Computed values

Compound; Space group; System; Theory; Remark; Result; expt.
intermetallic Dy₃LaCo₂Al₆; P6₃/mmc; -; PBE; -; "lattice constant a 8.985 Å; lattice constant c 7.140 Å"; -
intermetallic CuAl; Pm3̄m; -; PBEsol; -; volume 12.9 Å³ per atom; CuAl (C2/m): volume = 14.03 Å³/atom (diffraction)
SrMg2N2; P-3m1; -; WC; -; computed band gap 1.66 eV; -
intermetallic TaMoIn₆; P4/mmm; +0.5% biaxial strain in the (100) plane; PBE; -; volume 21.1 Å³ per atom; -
tin lead germanide SnPbGe₂; P4̄m2; +1.5% uniaxial strain along [100]; PBEsol; -; density of states within about 0.2 eV of the Fermi level 0.142 states/eV per atom; -
vanadium tantalum carbide VTaC₂; R3̄m; -; PBE; -; volume 10.2 Å³ per atom; -
HfZr4WN6; Pm; -; LDA; -; density of states within about 0.4 eV of the Fermi level 0.340 states/eV per atom; -
ordered ZrSe₁.₅S₀.₅; -; 2D form, +3% biaxial strain in its plane; MACE-MPA-0 (machine-learned potential); -; "energy relative to the unstrained cell 16.67 meV/atom; mean in-plane stress, positive in tension 2.023 N/m"; -
AsLiMnO₄; I4̄; +1.6% uniaxial strain along [001]; PET-OMat-S (machine-learned potential); -; "energy relative to the unstrained cell 0.229 meV/atom; uniaxial stress, positive in tension 0.353 GPa"; -
MoReS3Se; P3m1; -; PBE+D3(BJ); -; volume 17.6 Å³ per atom; -
WMo3S2Se6; Cm; -1.5% biaxial strain in the (100) plane; PET-MAD-S 1.6+D3(BJ) (machine-learned potential); -; volume 19.5 Å³ per atom; -
GeSiO4; P21; +1% uniaxial strain along [100]; PBE; -; "lattice constant a 5.130 Å; lattice constant b 5.115 Å; lattice constant c 7.137 Å; density 2.921 g/cm³; mean distance to the nearest neighbour 1.673 Å; shortest distance from O to its first shell of neighbours 1.624 Å"; -
NaO₃P; R3̄c; +3% biaxial strain in the (0001) plane; r2SCAN; -; mean in-plane stress, positive in tension 2.471 GPa; -
intermetallic NiCuAl₂; P4/mmm; +3.6% biaxial strain in the (001) plane, other dimensions held; PBEsol; doubtful; mean in-plane stress, positive in tension 9.721 GPa; -
iridium palladium nickel silicide IrPdNi₂Si₄; Pm; -; SevenNet-0 (machine-learned potential); -; energy of formation -0.58 eV per atom; -
manganese nickel nitride Mn₃NiN; P4̄m2; -; r2SCAN; -; computed band gap 0.00 eV; -